Calculated properties

* BeCdTe3Zn (P3m1): GGA-PBEsol Θ_D (elastic) 216.2 K
* PdNiSn2 (P-3m1): r²SCAN Θ_D (elastic) 276.5 K
* Cs3KF4 (Pm-3m): GGA-PBE Θ_D (elastic) 180.3 K
* CHfW (P3m1): r²SCAN Θ_D (elastic) 406.7 K
* CaF6K2Mg (Fm-3m): GGA-PBEsol Θ_D (elastic) 454.8 K
* HfSiC2 (P-4m2), +0.75% biaxial strain in the (001) plane: GGA-PBEsol Θ_D (elastic) 344.3 K
* Pt (Fm-3m): r²SCAN Θ_D (elastic) 213.0 K; vs observed: Debye temperature 240 K (calorimetric, low-temperature limit)
* CdPb3Se4 (R-3m): GGA-PBEsol Θ_D (elastic) 191.9 K
* AlRu (P63/mmc): r²SCAN Θ_D (elastic) 523.2 K
* Al3Ti (Fmmm): GGA-PBEsol Θ_D (elastic) 686.5 K; vs observed: Al3Ti (I4/mmm): Debye temperature 681 K (single crystal, 295 K, from elastic constants, ultrasonic velocities)
* Cd2ZnSeTe2 (I-4m2): GGA-PBEsol Θ_D (elastic) 186.0 K
* Al2Ti (Cmmm): GGA-PBEsol Θ_D (elastic) 641.4 K